{"compound": "LaNiCu2", "space_group": "P63/mmc", "method": "HSE", "density of states N(E) averaged over approximately EF ± 0.4 eV [states/eV per atom]": 0.511}
{"compound": "monoclinic SnSr2I6", "space_group": "C2/m, monoclinic", "system": "free-standing 2D crystal, layer count 2", "method": "rVV10", "ionization potential (IP) [eV]": 6.2}
{"compound": "monoclinic Ga5P2As2Sb", "space_group": "C2, monoclinic", "system": "(100) surface plane, 17.9 Å thick film", "method": "HSE", "remark": "doubtful: it includes the strain energy of another functional's geometry", "surface energy [J/m²]": 1.0}
{"compound": "trigonal Ga2Cu2LaMg", "space_group": "P-3m1, trigonal", "system": "(11-20) surface plane, 8.5 Å thick film", "method": "BLYP", "electron work function [eV]": 3.1}
{"compound": "tetragonal MoBi2O6", "space_group": "P4_2/mnm, tetragonal", "experimental value": "MoBi2O6 (orthorhombic gamma (Aurivillius), Pca21): band gap 2.64 eV (powder, UV-visible diffuse reflectance)", "method": "optB86b-vdW", "calculated max. energy gap near EF [eV]": 0.895, "calculated energy gap between occupied and unoccupied states [eV]": 0.895}
{"compound": "Hf8Ni6CuAu", "space_group": "Cm", "method": "HSE", "remark": "doubtful: it includes the strain energy of another functional's geometry", "mixing enthalpy with respect to Pm Hf4Ni3Au and Pm Hf4Ni3Cu [meV atom⁻¹]": 0.250}
{"compound": "rhombohedral Al7Ag", "space_group": "R-3m, rhombohedral", "system": "(11-20) surface plane, 4.3 Å thick film", "method": "r²SCAN", "surface energy [J/m²]": 1.1}
{"compound": "monoclinic AlIn3N3P", "space_group": "Cm, monoclinic", "system": "(010) surface plane, 10.7 Å thick film", "method": "HLE16", "E_vac − E_CBM [eV]": 4.6}
{"compound": "CsCl-type AgLa", "system": "(110) surface plane, 10.6 Å thick film", "method": "GGA-PBEsol", "surface energy [J/m²]": 0.8}
{"compound": "wurtz-stannite GaCd2AgS4", "system": "Pt on the Ag site (PtAg), 1 of 4 replaced", "method": "r2SCAN+rVV10", "remark": "doubtful: it includes the strain energy of another functional's geometry", "energy of substitution [eV]": 1.7}
{"compound": "tetragonal Au2Ta3", "space_group": "I4/mmm, tetragonal", "system": "neutral vacancy on the Au sublattice (VAu), tantalum-rich, 25 atoms/cell", "method": "MACE-MPA-0 (machine-learned potential)", "defect formation energy [eV]": 1.4}
{"compound": "trigonal AlIn2N3", "space_group": "P-3m1, trigonal", "system": "(10-10) surface plane, 13.6 Å thick film", "method": "HSE", "remark": "doubtful", "electron work function [eV]": 5.0}
{"compound": "Fe2Co", "space_group": "P-3m1", "method": "HSE", "net spin moment [μ_B/atom]": 2.6}
{"compound": "trigonal MoSnPtS6", "space_group": "P312, trigonal", "system": "free-standing 2D crystal, 1-layer slab", "method": "HLE17", "remark": "doubtful: the cells may differ in a second way, such as a distortion that only some of them made, so their differences needn't come from the stated change", "ionization potential (IP) [eV]": 7.4}
{"compound": "rhombohedral MnPbNa2Br6", "space_group": "R3, rhombohedral", "system": "neutral vacancy on the Na sublattice (VNa) (site 1 of 2), 30-atom host supercell, chemical potentials taken from the elemental phases", "method": "PET-OMat-S (machine-learned potential)", "defect formation energy [eV]": 3.1}
{"compound": "Sc3Ru2In3", "space_group": "P-62m", "system": "Ga substituting for In, 1 in 9", "method": "r2SCAN+SOC", "density of states N(E) averaged over approximately EF ± 0.4 eV [states/eV per atom]": 0.654}
{"compound": "rhombohedral Ga8Pd6Mg", "space_group": "R-3, rhombohedral", "system": "(0001) surface plane, 10.3 Å thick film", "method": "GGA-PBEsol", "electron work function [eV]": 4.5}
{"compound": "Pd8Sn3Pb", "space_group": "Pm", "method": "PET-MAD-S 1.6 (machine-learned potential)", "atomic volume [Å³ per atom]": 17}
{"compound": "Hf4SSe7", "space_group": "Pm", "method": "r2SCAN+D3(BJ)", "cell length a [Å]": 6.478, "unit-cell parameter b [Å]": 3.741, "lattice parameter c [Å]": 12.35}
{"compound": "monoclinic BiCuBaTe3", "space_group": "P2_1/m, monoclinic", "system": "(010) surface plane, 4.4 Å thick film", "method": "HSE", "E_vac − E_CBM [eV]": 3.1}
{"compound": "rhombohedral LiNa4I5", "space_group": "R-3m, rhombohedral", "system": "neutral vacancy on the I sublattice (VI) (site 3 of 3), 30 atoms per supercell", "method": "HSE", "mean radial displacement of the defect's first coordination shell (positive outward) [Å]": -0.020, "largest host-atom relaxation distance [Å]": 0.179}
{"compound": "Ca2Zn2SiGe", "space_group": "P-6m2", "system": "(11-20) surface, 8.4 Å film", "method": "r²SCAN", "calculated energy gap [eV]": 0.4}
{"compound": "monoclinic GaInSrBaO5", "space_group": "Cm, monoclinic", "method": "rMS-RPBEl", "remark": "doubtful: it includes the strain energy of another functional's geometry", "formation energy from the elements [eV per atom]": -2.1}
{"compound": "Zr2S3", "space_group": "C2/m", "system": "neutral Zr vacancy (site 1 of 3), 30-atom cell", "method": "r²SCAN", "density of states N(E) averaged over approximately EF ± 0.4 eV [states/eV per atom]": 0.360}